GaAlSe2 (space group No. 62) | DFT-HSE06 | calculated band gap 1.76 eV
SbF3 (space group No. 40), at 1 GPa | HSE06+D3 | calculated band gap 5.63 eV [experimental value: SbF3 (Ama2) at ambient pressure: optical gap 4.3 eV (UV-vis-NIR absorption edge)]